In the lab, MgF2 (P42/mnm) shows a band gap of 12.4 eV (reflectance). HISS gives rutile MgF₂ (P4₂/mnm) a computed energy band gap of 10.7 eV.
SOGGA gives KRhSe₂ (potassium rhodium selenide) (C2/m) a computed energy band gap of 0.7 eV.